Within PBEsol, InCuH2O2 in C2 is found to have a volume per atom of 11.4 Å³/atom.
MgZn2O3 in Cm (+2.4% uniaxial strain along [100]) was studied in rigid-ion Morse (force field), where its volume per atom equals 11.9 Å³/atom.
Within PBE, Fe2Pt2Cu3 in I4/mmm (cell parameters taken from Fe2Pt2Ni3) is found to have a magnetic moment of 0.83 Bohr magnetons per atom.
Within PBE, Pb2Zr2N3F3 in Pmmm is found to have a volume per atom of 15.4 Å³/atom.
CrFePt2P2 in P-62m was studied in PET-OMat-S (machine-learned potential) (remark: without LO-TO splitting), where its highest Γ-point phonon frequency equals 411 1/cm.
α-cristobalite SiO2 in P41212 was studied in MACE-MPA-0 (machine-learned potential), where its volume per atom equals 15.5 Å³/atom. Measurements on it find a volume of 14.27 Å³/atom (diffraction).
MoWSe4 in P-3m1 (uniaxial [11-20] strain of +2.4%) was studied in LDA, where its calculated Eg equals 0.69 eV. In experiments on Mo0.5W0.5Se2 (monolayer, P63/mmc), the optical gap is 1.65 eV (monolayer, 12 K, photoluminescence).
delafossite LaCuO2 in R-3m was studied in PBE+D3, where its formation energy from the elements equals -2.23 eV atom⁻¹.
Within PBE, LiRuF6 in R-3 is found to have a theoretical density of 3.333 g/cm³, a mean nearest-neighbour distance of 1.908 Å, a unit-cell parameter a of 5.298 Å, a lattice parameter c of 13.65 Å and an average Ru-site bond length (6 nearest neighbors) of 1.887 Å. In experiments on it, a = 5.074, c = 13.524 Å (299 K, synchrotron powder XRD).
Within MACE-MPA-0 (machine-learned potential), KPbCl3 in Pm-3m is found to have an incompressibility of 21 GPa.
A two-dimensional crystal of GeSSe was studied in PET-OMat-S (machine-learned potential), where its wavenumber of the lowest-lying optical phonon at the Brillouin zone centre (negative if imaginary) equals 126.8 1/cm.
Within r2SCAN, GaAl2PAs2 in P3m1 (under an applied pressure of 1 GPa) is found to have a volume per atom of 21.8 Å³/atom.
diopside (CaMgSi2O6) in C2/c (+1% biaxial strain in the (001) plane) was studied in LDA, where its volume per atom equals 10.8 Å³/atom. As measured, unstrained CaMgSi2O6 (C2/c) has a volume of 10.98 Å³/atom (diffraction).
Within PBEsol, BaCaVO4 in I4mm (biaxially strained by -1.5% in the (100) plane) is found to have a lattice parameter c of 12.51 Å, a theoretical density of 5.362 g/cm³, a mean nearest-neighbour distance of 2.082 Å, a shortest Ca–neighbor distance in the first coordination shell of 2.495 Å, a largest Ca–ligand distance in the first coordination shell of 2.697 Å and a strain perpendicular to the (100) plane of 1.198 %.
Within PBE, CdBeZn2Se2Te2 in Cmm2 is found to have a formation energy from the elements of -0.51 eV atom⁻¹.
Zr3CN in R3c (biaxially strained by +2% in the (0001) plane) was studied in PBEsol, where its N(E) within ~0.2 eV of EF equals 0.763 states/eV per atom, its strain energy per atom equals 13.71 meV per atom and its average in-plane stress (tensile positive) equals 7.501 GPa.